First-principles data

We ran r2SCAN+rVV10 shifted to the HSE06 gap on Cs2PdI2Br2 (space group Pmm2) and found that its long-wavelength refractive index is 1.86, its high-frequency dielectric constant is 3.45, its refractive index at 589 nm is 1.95, its birefringence Δn at long wavelengths is 0.262, its birefringence at a wavelength of 589 nm is 0.360 and its direct absorption edge (α = 1 μm⁻¹) is 2.88 eV.
We ran r2SCAN+rVV10 shifted to the HSE06 gap on C10H8Br2CdI2N2 (space group P21/c) and found that its long-wavelength refractive index is 1.89, its high-frequency dielectric constant is 3.58, its refractive index at 589 nm is 1.95, its birefringence Δn at long wavelengths is 0.285, its birefringence at a wavelength of 589 nm is 0.315 and its Abbe number is 22.
We ran r2SCAN+U shifted to the HSE06 gap on FeGa2(PO4)3 (space group C2) and found that its long-wavelength refractive index is 1.63, its high-frequency dielectric constant is 2.66, its refractive index at 589 nm is 1.65, its birefringence Δn at long wavelengths is 0.037, its birefringence at a wavelength of 589 nm is 0.043 and its Abbe number is 40.
We ran r2SCAN shifted to the HSE06 gap on NaBe4SbO7 (space group P63mc) and found that its long-wavelength refractive index is 1.72, its high-frequency dielectric constant is 2.97, its refractive index at 589 nm is 1.74, its birefringence Δn at long wavelengths is 0.001, its birefringence at a wavelength of 589 nm is 0.001 and its Abbe number is 69. In the lab, it shows a refractive index of 1.77 (at 589 nm, along c).
We ran r2SCAN+U shifted to the HSE06 gap on Na2CoPdO4 (space group P2/m) and found that its long-wavelength refractive index is 2.35, its high-frequency dielectric constant is 5.52, its refractive index at 589 nm is 2.57, its birefringence Δn at long wavelengths is 0.490, its birefringence at a wavelength of 589 nm is 0.750 and its direct absorption edge (α = 1 μm⁻¹) is 2.43 eV.
We ran r2SCAN+rVV10 shifted to the HSE06 gap on RbCdPuTe3 (space group Cmcm) and found that its long-wavelength refractive index is 2.46, its high-frequency dielectric constant is 6.03, its refractive index at 589 nm is 2.75, its birefringence Δn at long wavelengths is 0.169, its birefringence at a wavelength of 589 nm is 0.378 and its direct absorption edge (α = 1 μm⁻¹) is 2.20 eV.
We ran r2SCAN+rVV10 shifted to the HSE06 gap on WO(P2O7) (space group Pnma) and found that its long-wavelength refractive index is 1.83, its high-frequency dielectric constant is 3.36, its refractive index at 589 nm is 1.87, its birefringence Δn at long wavelengths is 0.071, its birefringence at a wavelength of 589 nm is 0.069 and its Abbe number is 27.
When hexagonal plutonium(III) hydride (space group P63/mmc) is calculated with r2SCAN shifted to the HSE06 gap, the long-wavelength refractive index is 2.96, the high-frequency dielectric constant is 8.78, the refractive index at 589 nm is 2.94, the birefringence Δn at long wavelengths is 0.374, the birefringence at a wavelength of 589 nm is 0.378 and the direct absorption edge (α = 1 μm⁻¹) is 1.08 eV.
When Rb2KCd2Cl7 (space group I4/mmm) is calculated with r2SCAN+rVV10 shifted to the HSE06 gap, the long-wavelength refractive index is 1.69, the high-frequency dielectric constant is 2.87, the refractive index at 589 nm is 1.72, the birefringence Δn at long wavelengths is 0.004, the birefringence at a wavelength of 589 nm is 0.004 and the Abbe number is 36.
We ran r2SCAN+rVV10 shifted to the HSE06 gap on C32H32N2O4Zn (space group C2) and found that its long-wavelength refractive index is 1.81, its high-frequency dielectric constant is 3.27, its refractive index at 589 nm is 1.89, its birefringence Δn at long wavelengths is 0.281, its birefringence at a wavelength of 589 nm is 0.316 and its Abbe number is 8.8.
When Sr2Cu(BO3)2 (space group C2/m) is calculated with r2SCAN shifted to the HSE06 gap, the long-wavelength refractive index is 1.77, the high-frequency dielectric constant is 3.13, the refractive index at 589 nm is 1.80, the birefringence Δn at long wavelengths is 0.173, the birefringence at a wavelength of 589 nm is 0.224 and the Abbe number is 27.
When KGdMgTe3 (space group Cmcm) is calculated with r2SCAN+rVV10 shifted to the HSE06 gap, the long-wavelength refractive index is 2.47, the high-frequency dielectric constant is 6.10, the refractive index at 589 nm is 2.74, the birefringence Δn at long wavelengths is 0.132, the birefringence at a wavelength of 589 nm is 0.253 and the direct absorption edge (α = 1 μm⁻¹) is 2.54 eV.
We ran r2SCAN+rVV10 shifted to the HSE06 gap on K3TlPu2S6 (space group C2/m) and found that its long-wavelength refractive index is 2.66, its high-frequency dielectric constant is 7.07, its refractive index at 589 nm is 2.38, its birefringence Δn at long wavelengths is 0.587, its birefringence at a wavelength of 589 nm is 0.121 and its direct absorption edge (α = 1 μm⁻¹) is 0.85 eV.
When K3GdNb2O8 (space group P-3m1) is calculated with r2SCAN shifted to the HSE06 gap, the long-wavelength refractive index is 1.78, the high-frequency dielectric constant is 3.18, the refractive index at 589 nm is 1.81, the birefringence Δn at long wavelengths is 0.072, the birefringence at a wavelength of 589 nm is 0.076 and the Abbe number is 39.
When Na3PtIn3O8 (space group R-3m) is calculated with r2SCAN shifted to the HSE06 gap, the long-wavelength refractive index is 1.96, the high-frequency dielectric constant is 3.83, the refractive index at 589 nm is 2.01, the birefringence Δn at long wavelengths is 0.153, the birefringence at a wavelength of 589 nm is 0.171 and the Abbe number is 26.
We ran r2SCAN+rVV10 shifted to the HSE06 gap on K2UOS3 (space group Immm) and found that its long-wavelength refractive index is 2.39, its high-frequency dielectric constant is 5.73, its refractive index at 589 nm is 2.84, its birefringence Δn at long wavelengths is 0.446, its birefringence at a wavelength of 589 nm is 1.002 and its direct absorption edge (α = 1 μm⁻¹) is 1.71 eV.
When Ag3InGa2Se6 (space group I-4) is calculated with r2SCAN+rVV10 shifted to the HSE06 gap, the long-wavelength refractive index is 2.71, the high-frequency dielectric constant is 7.33, the refractive index at 589 nm is 2.95, the birefringence Δn at long wavelengths is 0.028, the birefringence at a wavelength of 589 nm is 0.126 and the direct absorption edge (α = 1 μm⁻¹) is 1.40 eV.
When LiIn2PuBr6 (space group R-3) is calculated with r2SCAN+rVV10 shifted to the HSE06 gap, the long-wavelength refractive index is 1.96, the high-frequency dielectric constant is 3.84, the refractive index at 589 nm is 2.01, the birefringence Δn at long wavelengths is 0.059, the birefringence at a wavelength of 589 nm is 0.066 and the Abbe number is 25.
When Cs3LaNp2Te6 (space group C2/m) is calculated with r2SCAN+rVV10 shifted to the HSE06 gap, the long-wavelength refractive index is 2.45, the high-frequency dielectric constant is 6.02, the refractive index at 589 nm is 2.97, the birefringence Δn at long wavelengths is 0.228, the birefringence at a wavelength of 589 nm is 0.807 and the direct absorption edge (α = 1 μm⁻¹) is 1.97 eV.
We ran r2SCAN shifted to the HSE06 gap on BaMgCdF6 (space group Imma) and found that its long-wavelength refractive index is 1.51, its high-frequency dielectric constant is 2.28, its refractive index at 589 nm is 1.52, its birefringence Δn at long wavelengths is 0.016, its birefringence at a wavelength of 589 nm is 0.016 and its Abbe number is 83.
We ran r2SCAN shifted to the HSE06 gap on TlY(BO3)2 (space group R-3) and found that its long-wavelength refractive index is 1.87, its high-frequency dielectric constant is 3.51, its refractive index at 589 nm is 1.91, its birefringence Δn at long wavelengths is 0.094, its birefringence at a wavelength of 589 nm is 0.104 and its Abbe number is 32.
We ran r2SCAN+rVV10 shifted to the HSE06 gap on TiOS (space group P21/m) and found that its long-wavelength refractive index is 2.78, its high-frequency dielectric constant is 7.75, its refractive index at 589 nm is 2.96, its birefringence Δn at long wavelengths is 0.653, its birefringence at a wavelength of 589 nm is 0.825 and its direct absorption edge (α = 1 μm⁻¹) is 1.59 eV.
We ran r2SCAN+U shifted to the HSE06 gap on Cs2MnV2O6Br2 (space group Cmm2) and found that its long-wavelength refractive index is 1.86, its high-frequency dielectric constant is 3.46, its refractive index at 589 nm is 1.91, its birefringence Δn at long wavelengths is 0.081, its birefringence at a wavelength of 589 nm is 0.097 and its Abbe number is 20.
We ran r2SCAN+rVV10 shifted to the HSE06 gap on Cs2Ba3Cu2Sb2S10 (space group C2/m) and found that its long-wavelength refractive index is 2.37, its high-frequency dielectric constant is 5.61, its refractive index at 589 nm is 2.54, its birefringence Δn at long wavelengths is 0.260, its birefringence at a wavelength of 589 nm is 0.319 and its direct absorption edge (α = 1 μm⁻¹) is 2.48 eV.